DFT results

formula; space group; system; theory; remark; result; experimental value
tetragonal La3Y12Sc; P4/mmm; Ba_La defect (site 2 of 2), 1-in-6 replacement; PBEsol; -; "cell parameter a 5.015 Å; lattice parameter c 20.01 Å; mean dopant–neighbour distance over the 12 closest atoms 3.616 Å; volumetric strain based on volume per atom 0.996 %"; -
triclinic Mo2ZnO4; P-1; neutral v_Mo defect (site 2 of 2), 42-atom host supercell; HSEsol; -; average DOS within approximately ±0.4 eV of the Fermi level 0.126 states/eV per atom; -
tetragonal Nb5Mo; P4/mmm; -; HISS; -; average DOS within approximately ±0.4 eV of the Fermi level 0.997 states/eV per atom; -
monoclinic NbOCl2Br; C2; neutral v_O defect, vs. pure elements, 30 atoms/cell; rVV10; -; E_f 5.0 eV; -
triclinic La6PtSe3S2; P-1; neutral Pt_La defect (next to 2 Pt, 1 S and 3 Se), vs. pure elements, 36 atoms/cell; BEEF-vdW; doubtful: it includes the strain energy of another functional's geometry; E_f 2.0 eV; -
triclinic BaCu8P4; P-1; -; r2SCAN; -; "cell parameter a 3.841 Å; b 7.422 Å; lattice parameter c 7.423 Å"; -
tetragonal SnGe4C2Si; I-4; -; r2SCAN; -; electron effective mass m* 0.14 m0; -
cubic PtZnIn (110) surface; F-43m; film 10.9 angstroms in thickness; PET-OMAD-S (machine-learned potential); -; surface formation energy 0.9 J/m^2; -
orthorhombic BaCu3O4; Cmmm; Co_Cu defect (site 2 of 2), 1-in-12 replacement; PBEsol; doubtful: the moment doesn't fit the electron count, so bands are partly filled on this k-mesh; "average DOS within approximately ±0.4 eV of the Fermi level 0.385 states/eV per atom; spin polarization around the Fermi energy -25.68 %; total spin moment per cell 4.129 Bohr magnetons; maximum local spin moment 1.470 Bohr magnetons"; -
Ir8Co; I4/mmm; -; PBEsol; -; volume per atom 14 Å³/atom; -
Hf4SnC2Se; P-6m2; (11-20) surface, 5.0 Å film; r2SCAN; -; surface formation energy 2.1 J/m^2; -
tetragonal CaPtPdAl2; P4/nmm; neutral Ca_i defect, 30-atom host supercell; HSE06; -; average DOS within approximately ±0.4 eV of the Fermi level 0.359 states/eV per atom; -
ramsdellite TiO2 (100) surface; Pnma; film 14.1 angstroms in thickness; PBEsol; -; calculated direct gap E_g,dir 2.858 eV; bulk TiO2 (anatase, I41/amd): smallest direct gap = 3.5 eV
tetragonal Nb5Pd4Au (101) surface; P4/mmm; film 11.1 angstroms in thickness; GAM; -; work function 4.1 eV; -
MoPt2Si2Ge; Pmc21; (010) surface, 9.3 Å film; TM; -; work function 4.2 eV; -
cubic CrMn2Ni (110) surface; Fm-3m; film 6.0 angstroms in thickness; PBEsol; doubtful; work function 4.9 eV; -
tetragonal Ag5F4Br; I4/m; -; PBEsol; -; lowest q = 0 optical phonon frequency ν_opt (minus sign if imaginary) -49.46 cm⁻¹; -
Ga5Al2PAs6; I-4m2; neutral P interstitial, 28-atom cell, from the pure elements; PBEsol; -; E_f 2.7 eV; -
orthorhombic SrCu2GeSe4; Ama2; B_Ge defect, 1-in-4 replacement; HSE06; -; "calculated largest gap near E_F 1.681 eV; calculated ε(lowest unoccupied) − ε(highest occupied) 0.000 eV"; -
Pb2SnSe3; C2/m; -; HSE06; -; calculated bandgap 0.3 eV; Pb2SnSe3 (alloy, Fm-3m): band gap = 0.1 eV (film, doped, 2 K, infrared Landau-level magneto-spectroscopy)
tetragonal Fe2Ge3; P-4c2; neutral v_Ge defect (4-fold site), 40-atom supercell, Ge-rich conditions; r2SCAN+rVV10; doubtful: it includes the strain energy of another functional's geometry; E_f 0.7 eV; -
tetragonal CsAgCl2 (100) surface; -; film 7.4 angstroms in thickness; HSEsol; -; ionization potential 6.2 eV; -
trigonal Rb2KAt3; P-3m1; neutral v_At defect (next to 3 K and 3 Rb), 24-atom host supercell; HSE06; -; "calculated largest gap near E_F 3.187 eV; calculated ε(lowest unoccupied) − ε(highest occupied) 0.000 eV"; -
trigonal Sr3HfFe2O9; P-3m1; neutral v_Fe defect, vs. pure elements, 45 atoms/cell; r2SCAN; -; E_f 7.3 eV; -